We ran HSE06 on orthorhombic Cd$_{2}$CaSSe$_{2}$ [Imm2] and found that its atomic volume is 29.7 Å³ per atom.
We ran HISS on cubic CdPd$_{7}$ [Fm$\bar{3}$m] (+1.2% biaxial strain in the (110) plane) and found that its density of states N(E) averaged over approximately E$_{F}$ ± 0.2 eV is 0.953 states/eV per atom, its strain-induced change in total energy is 2.174 meV/atom and its avg. in-plane stress (+ = tension) is 1.696 GPa.
We ran PET-OMAD-S+D3(BJ) (machine-learned potential) on trigonal Mg$_{4}$Hg$_{2}$SeTe$_{5}$ [P3m1] (remark: without LO-TO splitting) and found that its maximum zone-center phonon frequency (no LO-TO splitting) is 302 cm-1.
We ran r²SCAN on tetragonal Zn$_{2}$Mg$_{2}$SSe$_{3}$ [P$\bar{4}$2$_{1}$m] and found that its atomic volume is 23.5 Å³ per atom.
We ran PET-MAD-S 1.6 (machine-learned potential) on tetragonal AuPd$_{5}$Sb [P4/mmm] (remark: without LO-TO splitting) and found that its maximum zone-center phonon frequency (no LO-TO splitting) is 213 cm-1.
When InPtAu6 [I4/mmm] is calculated with r2SCAN+rVV10 (remark: doubtful: it includes the strain energy of another functional's geometry), the enthalpy of formation is -0.12 eV per atom.
When tetragonal TaTiO$_{4}$ [I$\bar{4}$m2] is calculated with CHGNet 0.3.0 (machine-learned potential), the lowest zone-center optical phonon frequency (negative if imaginary) is 33.67 cm-1.
When tetragonal CdRbCl$_{2}$Br [P4/mmm] is calculated with PET-OMAD-S+D3(BJ) (machine-learned potential), the G$_{Hill}$ is 14.92 GPa, the isotropic Young's modulus in the Voigt–Reuss–Hill (VRH) scheme is 39.26 GPa, the second-order elastic constant C$_{11}$ is 69.83 GPa, the second-order elastic constant C$_{12}$ is 20.00 GPa, the second-order elastic constant C$_{13}$ is 18.67 GPa and the second-order elastic constant C$_{33}$ is 65.34 GPa.
We ran LDA on tetragonal ZnMgC [P4$_{2}$22] and found that its calculated band gap E$_{g}$ is 0.48 eV.
We ran HSE12s on Co5Al6 [Immm] (+0.8% uniaxial strain along [100]) and found that its density of states N(E) averaged over approximately E$_{F}$ ± 0.4 eV is 0.246 states/eV per atom, its strain-induced change in total energy is 0.821 meV/atom and its uniaxial stress (+ tensile, − compressive) is 2.747 GPa.
When monoclinic Zn$_{2}$AgCu$_{3}$Si$_{2}$Te$_{8}$ [C2] (-0.5% biaxial strain in the (010) plane) is calculated with GGA-PBEsol, the median optical transition energy is 3.068 eV, the strain-induced change in total energy is 0.293 meV/atom and the avg. in-plane stress (+ = tension) is -0.326 GPa.
We ran r²SCAN on tetragonal ScCa$_{2}$BaO$_{4}$F [I4/mcm] and found that its calculated minimum direct band gap is 4.605 eV.
We ran WC on ZrSiS [P4/nmm] (remark: without LO-TO splitting) and found that its maximum zone-center phonon frequency (no LO-TO splitting) is 362 cm-1. When it is measured, the highest zone-centre phonon is 347 cm⁻¹ (tetragonal PbFCl-type, single crystal, 300 K, Raman spectroscopy).
When Fe3Sn [P63/mmc] (+1% biaxial strain in the (10-10) plane) is calculated with HSEsol, the calculated band gap E$_{g}$ is 0.00 eV.
When tetragonal NbZrGe [P4/nmm] is calculated with HSE06 (remark: doubtful: it includes the strain energy of another functional's geometry), the enthalpy of formation is -0.82 eV per atom.
When orthorhombic Pd$_{2}$Mo$_{2}$GeSi [Pmc2$_{1}$] is calculated with GGA-PBEsol (remark: without LO-TO splitting), the maximum zone-center phonon frequency (no LO-TO splitting) is 391 cm-1.